Compound	Symmetry	Method	Remark	Result	experimental value
SnSrF₆	P312, trigonal	DFT-LDA	-	electron effective mass m* 0.68 m0	-
Sn₂AgNi₂Pd	Cmmm, orthorhombic	optB88-vdW	-	average volume per atom 18.9 Å3/atom	-
AlAg₂Pd₂	Fmmm, orthorhombic	LDA (VWN)	-	near-Fermi-level density of states (DOS, window half-width ≈ 0.4 eV) 0.275 states/eV per atom	-
NiCo₃Mo₂	P6̄m2, hexagonal	HSE	doubtful	frequency of the lowest Γ-point optical mode (negative values denote imaginary frequencies) -594.3 cm^-1	-
Bi₄Mg₅Sr	P3̄m1, trigonal	PET-OMAD-S (machine-learned potential)	-	GH 18.17 GPa; Young's modulus (Voigt–Reuss–Hill average) 46.67 GPa; elastic constant C11 61.25 GPa; elastic constant C12 30.44 GPa; elastic constant C13 19.92 GPa; elastic constant C33 62.30 GPa	-
zinc-blende GaN	F4̄3m, cubic	TASK	-	computed energy gap 2.78 eV	band gap = 3.3 eV (zincblende, 0 K)
Zn₂C	P6₃/mmc, hexagonal	mBEEF	-	near-Fermi-level density of states (DOS, window half-width ≈ 0.2 eV) 0.323 states/eV per atom	-
Ti₂S	P6₃/mmc, hexagonal	GFN1-xTB (tight binding)	-	frequency of the lowest Γ-point optical mode (negative values denote imaginary frequencies) 116.0 cm^-1	-
Ta₆CN₅	P3̄1m, trigonal	r²SCAN	-	average volume per atom 10.7 Å3/atom	-
NaRhSe2	P-3m1	r²SCAN	-	hole effective mass mh* harmonically averaged over directions 1.491 m0	-
Co₂MoNb₃	Fmm2, orthorhombic	PBEsol+DMFT	-	largest persistent d-electron local moment in the paramagnet 0.144 Bohr magnetons; largest instantaneous d-shell magnetic moment 1.800 Bohr magnetons; quasi-particle mass in units of the bare band mass 1.182	-
BeNaAs	P6₃/mmc, hexagonal	r²SCAN	-	average volume per atom 18.6 Å3/atom	volume = 18.85 Å³/atom (diffraction)